Calculated properties

[LDA+SOC] SnGeTe4 [Cmc2_1, no. 36], +1.5% biaxial strain in the (010) plane: theoretical band gap = 0.00 eV
[GW (G0W0@PBE)] GaAl3P2As2 [Pm], +2.4% uniaxial strain along [001]: theoretical band gap = 1.85 eV
[GGA-PBEsol] ZrH (zirconium monohydride) [P4_2/mmc, no. 131], on the lattice of TiH: theoretical band gap = 0.00 eV
[HSE03] InGa2AlAs4 [Cm, no. 8]: theoretical band gap = 0.85 eV
[HSE03] beta-quartz germanium dioxide [P6_222, no. 180]: theoretical band gap = 4.89 eV; vs measured: GeO2 (rutile, P42/mnm): band gap 4.68 eV
[mBJ] InSc2N3 [P-3m1, no. 164], +1.6% biaxial strain in the (0001) plane: theoretical band gap = 2.02 eV
[GGA-PBE] Zr2CoCu [Pm]: theoretical band gap = 0.00 eV
[B3LYP] Zn2SiGeN4 [Pc, no. 7]: theoretical band gap = 4.61 eV
[DFT-LDA] TlGaPAs [Pmm2, no. 25], on the lattice of InGaPAs: theoretical band gap = 0.00 eV
[r2SCAN meta-GGA] NaNbO3 (sodium niobate) [R3c, no. 161]: theoretical band gap = 3.25 eV; vs measured: NaNbO3 (Pbcm): optical gap 3.5 eV (at an unstated temperature, by electron energy-loss spectroscopy, on a polycrystal)
[HSE06 hybrid DFT] RbAu3PI [P3m1, no. 156]: theoretical band gap = 0.66 eV
[DFT-LDA] In3GaTe4 [I422, no. 97], +2.25% biaxial strain in the (001) plane, other dimensions held: theoretical band gap = 0.00 eV
[DFT-LDA] CdI2-type iron(II) iodide, -1.5% biaxial strain in the (0001) plane: theoretical band gap = 0.00 eV
[GGA-PBEsol] Mo2S3Se [P3m1, no. 156], -1.5% biaxial strain in the (0001) plane: theoretical band gap = 0.67 eV; vs measured: Mo2S3Se (alloy, P63/mmc): optical gap 1.79 eV (1 layer, photoluminescence)
[AM05] Pb2ZrTiO6 (PZT 50/50) [Pmm2, no. 25], at 5 GPa: theoretical band gap = 2.28 eV
[HSE06 hybrid DFT] SrMn2As2 [P-3m1] (remark: not the ground state): theoretical band gap = 0.00 eV
[DFT-LDA] titanium dioxide-II [Pbcn, no. 60]: theoretical band gap = 2.62 eV; vs measured: TiO2 (Pbcn): band gap 3.18 eV (powder, nanostructure, valence-loss EELS and UV-VIS diffuse reflectance)
[HSE06@PBE] rocksalt barium sulfide: theoretical band gap = 3.12 eV; vs measured: band gap 3.81 eV (NaCl type, single crystal, 2 K, indirect, X conduction band to Γ valence band)
[GW (G0W0@PBEsol)] Mg3CdS4 [P-43m, no. 215], -4.5% biaxial strain in the (111) plane: theoretical band gap = 3.94 eV
[GW (G0W0@PBE)] cubic barium stannate, started as R3m: theoretical band gap = 2.06 eV; vs measured: band gap 3.1 eV (perovskite)
[PBE0@PBE] GeSi5N8 [R-3m]: theoretical band gap = 4.46 eV
[HSE06@PBE] Ga3AlP2As2 [Pmm2, no. 25], +2% uniaxial strain along [001]: theoretical band gap = 1.77 eV
[DFT-LDA] Ta3WS8 [Imm2, no. 44], +2.4% biaxial strain in the (010) plane, other dimensions held: theoretical band gap = 0.00 eV
[r2SCAN meta-GGA] thortveitite-type manganese pyrophosphate [C2/m, no. 12], +1% biaxial strain in the (100) plane, other dimensions held: theoretical band gap = 2.90 eV